First-principles data

Cs2FeGaS4 (C2)
functional: r²SCAN+rVV10
formation energy: -1.13 eV per atom

HfNb5Mo4 (P4/mmm)
functional: DFT-r2SCAN
nearest neighbours (Nb–Mo): 2.74 Å
nearest neighbours (Hf–Nb): 2.99 Å

GeSbTe3 (R3m)
functional: r²SCAN+rVV10
formation energy: -0.06 eV per atom

Li3Y2NpSe6 (C2/m)
functional: DFT-r2SCAN
sizes of spin moments (with spin-orbit coupling, Np): 3.58 μB
net spin moment (with spin-orbit coupling): 3.88 μB per formula unit

Ag7SnTe6 (R3), 119Sn Mössbauer resonance
functional: r²SCAN+rVV10
isomer shift against CaSnO3 or SnO2 (Sn): 2.67 mm/s
quadrupole splitting (Sn): -0.06 mm/s
field gradient Vzz (Sn): 0.75 ×10²¹ V/m²
field gradient's asymmetry (Sn): 0.00

ZnTi(BO3)2 (P2_1/c)
functional: DFT-r2SCAN
quadrupole coupling size (Ti): 16.9 MHz
highest NQR line (Ti): 3.25 MHz
field gradient Vzz (B): 2.85 ×10²¹ V/m²
field gradient's asymmetry (B): 0.12
quadrupole coupling size (B): 2.79 MHz
highest NQR line (B): 1.40 MHz

LaCu4P2 (R-3m)
functional: DFT-r2SCAN
nearest neighbours (Cu–P): 2.31 Å
nearest neighbours (La–P): 3.02 Å

BaTi4N6 (Cmcm)
functional: DFT-r2SCAN
elastic constant (C44): 116 GPa
elastic constant (C55): 103 GPa
elastic constant (C66): 90.1 GPa

CaMoSiO5 (C2/c)
functional: r²SCAN+U
electron effective mass: 2.00 electron masses

Ca4ZnCoSi4O14 (P-4)
functional: r²SCAN+U
bulk over shear modulus: 2.70
longitudinal sound speed: 6.59 km/s
transverse sound speed: 3.28 km/s
mean sound speed: 3.68 km/s
Debye temperature: 470 K
minimum lattice thermal conductivity: 1.3 W/(m K)

Li2(NH3BH3)(BH4)2 (Pnma)
functional: DFT-r2SCAN
hole mass (along b): 1.6 m_e
hole mass (along a): 6.0 m_e
hole mass (along c): 11 m_e

LuFe2O4 (P1)
functional: r²SCAN+U
magnetic moment: 0.05 μB per atom
measured: LuFe2O4 (charge-ordered layered rhombohedral-derived, R-3m): saturation moment per atom = 0.4143 μB (magnetisation)

BaLaIn2 (P4/mmm)
functional: DFT-r2SCAN
formation energy: -0.58 eV per atom

PbYbCuSe3 (Pnma)
functional: DFT-r2SCAN
electrons per atom (filled shells, Cu 3d): 9.7
band centre from the Fermi level (filled shells, Cu 3d): -2.08 eV
electrons per atom (filled shells, Se 4p): 4.6
band centre from the Fermi level (filled shells, Se 4p): -2.54 eV

NbWB3 (Cmcm)
functional: DFT-r2SCAN
electrons per atom (filled shells, Nb 4d): 4.1
band centre from the Fermi level (filled shells, Nb 4d): -4.63 eV
electrons per atom (filled shells, W 5d): 4.9
band centre from the Fermi level (filled shells, W 5d): -4.28 eV
electrons per atom (filled shells, B 2p): 2.5
band centre from the Fermi level (filled shells, B 2p): -6.17 eV

Na2Li2CeO4 (C2/m)
functional: DFT-r2SCAN
nearest neighbours (Li–O): 1.90 Å
nearest neighbours (Ce–O): 2.19 Å
nearest neighbours (Na–O): 2.43 Å

KBH4 (P42/nmc)
functional: DFT-r2SCAN
energy above hull: 0.0 meV/atom
cohesive energy: 3.19 eV/atom
density: 1.25 g/cm³
measured: KBH4 (Fm-3m): density = 1.178 g/cm³

RuRhSn4 (I4/mcm)
functional: DFT-r2SCAN
colour CIELAB (L*): 72
colour CIELAB (a*): 3
colour CIELAB (b*): 1
colour CIELAB (C*): 4

α-Mg2V2O7
functional: DFT-r2SCAN
shear modulus: 56.6 GPa
Young's modulus: 143 GPa
Poisson ratio: 0.27
density: 3.39 g/cm³
hydrostatic bulk modulus: 101 GPa
universal anisotropy index: 0.09
measured: Mg2V2O7 (triclinic, P-1): density = 3.26 g/cm³ (calculated from unit cell, X-ray)

Mg2Pd2Au (Cmc21)
functional: DFT-r2SCAN
plasma frequency: 5.00 eV
rms Fermi velocity: 8.11 ×10⁵ m/s
resistivity times mean free path: 17.1 ×10⁻¹⁶ Ω m²
lowest plasma frequency: 4.19 eV
highest plasma frequency: 5.70 eV
resistivity times mean free path along best axis: 14.2 ×10⁻¹⁶ Ω m²

Na4Ni5(PO4)2(P2O7)2 (P21/c)
functional: DFT-HSE06
calculated least direct gap: 5.19 eV

BaMg4Zn (Pmma)
functional: DFT-r2SCAN
permittivity at 633 nm (ε1): -13
permittivity at 633 nm (ε2): 23

ScHf2Pd3 (P4/mmm)
functional: DFT-r2SCAN
resistivity times mean free path along worst axis: 13.7 ×10⁻¹⁶ Ω m²

Li2TiF6 (P42/mnm)
functional: DFT-r2SCAN
distance to the next valence band: 0.04 eV